DFT results

With r²SCAN, we obtain for cristobalite-type boron phosphate a volume per atom of 10.5 Å³ per atom. In the lab, it shows a volume of 10.38 Å³/atom (diffraction).

Calculations on MgNi3O4 (Pm-3m) (temperature: 300, grain: 20) with Boltzmann equation in r2SCAN+U yield a r2SCAN+U BTE mode-averaged phonon linewidth normalized by frequency at 300 K of 1.14 % and a wave-like tunneling fraction of the lattice thermal conductivity at 300 K from the Boltzmann transport equation with r2SCAN+U of 0.79 %.

With r²SCAN, we obtain for Sn2ZnFe3 (P6/mmm, no. 191) a formation enthalpy of 0.10 eV/atom.

With r2SCAN+U, we obtain for Cu2O3 (dicopper trioxide) (Fdd2, no. 43) a formation enthalpy of -0.48 eV/atom.

With r²SCAN, we obtain for perovskite VMnO3 a formation enthalpy of -2.35 eV/atom.

Calculations on MoNbSi2N5 (P3m1, no. 156) with r²SCAN yield a volume per atom of 10.6 Å³ per atom.

Calculations on Cu2Li (Fd-3m, no. 227) with r²SCAN yield a mass density of 5.57 g/cm^3, a ΔE vs. competing phases of -13 meV/atom, a cohesive energy Ec of 3.16 eV/atom and a D(EF) of 0.32 per eV per atom.

With r2SCAN+U, we obtain for WUO6 (P2_1/c, no. 14) (remark: without LO-TO splitting) a highest optical phonon frequency at Γ of 1001 cm-1.